First-principles data

Compound, Symmetry, Case, Functional, V/N [A^3/atom], expt.
WRh, Pmma, -, HISS, 14.3, -
ordered Sn0.25Ge0.125Si0.625, P3m1, -, PET-OMat-S (machine-learned potential), 24.4, -
Ga2Al2N3P, P3m1, +2.4% uniaxial strain along [1-100], PET-OMat-S (machine-learned potential), 13.2, -
CuAuCdGeTe4, I-4, -, hybrid DFT (HSE06), 30.1, -
Mg4HgSTe4, R3m, -, DFT (PBEsol), 31.3, -
CuBS2, I-42d, -1% uniaxial strain along [110], PET-OMat-S (machine-learned potential), 14.1, -
Ba2MgIn3, Cm, +1.5% biaxial strain in the (001) plane, DFT (r2SCAN), 33.8, -
Sr2CdO3, Immm, -, r2SCAN+D3(BJ), 15.5, -
BaPtZn2Ge, I4mm, -, DFT (PBEsol), 20.6, -
Ag2LiSb, P63/mmc, -, hybrid DFT (HSE06), 20.4, -
NiCo2In3, P4/mmm, -, DFT (PBEsol), 14.7, -
GaAlP2, R3m, -, AM05, 20.3, -
ordered NiGe0.5Si0.5, Pmn21, -, DFT (PBEsol), 12.4, -
CsLi2Br3, P-4m2, -, DFT (PBEsol), 29.0, -
MgZnCd2Te4, Cm, -, PET-MAD-S 1.6 (machine-learned potential), 33.0, -
HfAu4Ga, Cmmm, -, DFT (PBEsol), 17.3, -
AgAlSTe, I212121, -, DFT (r2SCAN), 25.6, -
Y5C, C2/m, -, SevenNet-l3i5 (machine-learned potential), 27.8, -
Mg4LaY, F-43m, -1.5% biaxial strain in the (110) plane, MS-PBEl, 27.0, -
CaCoRuGe2, I-4m2, -, DFT (PBEsol), 16.8, -
MgZn5S3Se3, P3m1, -, CAM-B3LYP, 22.0, -
AcAg2BS4, I222, -1.2% uniaxial strain along [100], PET-OMat-S (machine-learned potential), 20.2, -
trigonal BaSi2, P-3m1, -2.4% uniaxial strain along [11-20], DFT-LDA, 23.8, unstrained BaSi2 (P-3m1): volume 25.20 Å³/atom (diffraction)
BaSrBi2O2S3, Cm, -, hybrid DFT (HSE06), 24.0, -
Ta3WCo2, Fmm2, -, MS0, 14.6, -
Hf2Ge, I4/mcm, -, r2SCAN+rVV10+SOC, 19.0, -
wurtzite beryllium sulfide, -, at 4.5 GPa, AM05, 13.6, -
FeCoSn4, I422, -, DFT-LDA, 17.6, -
t-selenium, -, -2.25% biaxial strain in the (10-10) plane, rVV10, 26.4, unstrained Se (P3121): volume 27.26 Å³/atom (diffraction)
NbRu5, P-62m, -, OFR2, 14.1, -
Ca2CdO3, Immm, -, optB88-vdW, 13.6, -
Y2Rh4GaB3C2, Amm2, -, DFT (r2SCAN), 13.4, -